First-principles data

Compound & Symmetry & System & measured & Theory & Cell volume per atom [Å3/atom] \\
\hline
zinc-blende GeC & - & - & - & GFN1-xTB (tight binding) & 12.4 \\
Cd₃S₂Se & I4̄m2 & - & - & Stillinger-Weber (force field) & 25.8 \\
AlB2-type ZrB₂ & - & at 2.5 GPa & ZrB2 (P6/mmm) at ambient pressure: volume = 10.18 Å³/atom (diffraction) & GGA-PBEsol & 10.0 \\
TiNbCu2 & Pmmm & - & - & r²SCAN & 14.4 \\